formula; symmetry; system; functional; result; experiment
monoclinic AlNbO4; C2/m; -; PET-OMAD-S (machine-learned potential); atomic volume 11.8 Å^3/atom; -
alpha-MgH2; P42/mnm; at 3 GPa; r2SCAN meta-GGA; atomic volume 9.5 Å^3/atom; MgH2 (P42/mnm) at ambient pressure: volume 10.27 Å³/atom (diffraction)
orthorhombic Cl6Fr2InTl3; Amm2, No. 38; -; DFT (PBEsol); "min. optical phonon freq. at Γ (imag. as negative) -76.86 cm^-1; average ε∞ 3.727; orientationally averaged refractive index in the long-wavelength limit 1.931"; -
monoclinic Ge3S3SeSn3Te2; Cm, No. 8; -; DFT (PBEsol); formation energy -0.29 eV/atom; -